Calculated properties

YInAl2N4 (space group P4/mmm)
functional: DFT (PBEsol)
D_calc: 5.741 g/cm^3
mean nearest-neighbor separation: 2.170 Å
unit-cell parameter a: 3.208 Å
c: 8.819 Å
⟨d⟩ from the Y site to its 6 NNs: 2.267 Å

AlB2-type scandium diboride
functional: PET-OMAD-S (machine-learned potential)
Hill shear modulus: 181.2 GPa
aggregate Young's modulus Y (VRH): 405.8 GPa
stiffness matrix element C11: 472.1 GPa
stiffness matrix element C12: 53.68 GPa
stiffness matrix element C13: 60.22 GPa
stiffness matrix element C33: 328.7 GPa
experiment: Young's modulus 480 GPa (experiment quoted from Levchenko et al.)

Ba2AlTaO6 (space group Fm-3m), started as R-3
functional: DFT (PBE)
remark: doubtful: it includes the strain energy of another functional's geometry
ΔE (vs. Fm-3m phase): 0.10 meV per atom

trigonal titanium orthosilicate (space group P321, trigonal)
functional: revTPSS
calculated E_g (direct): 3.840 eV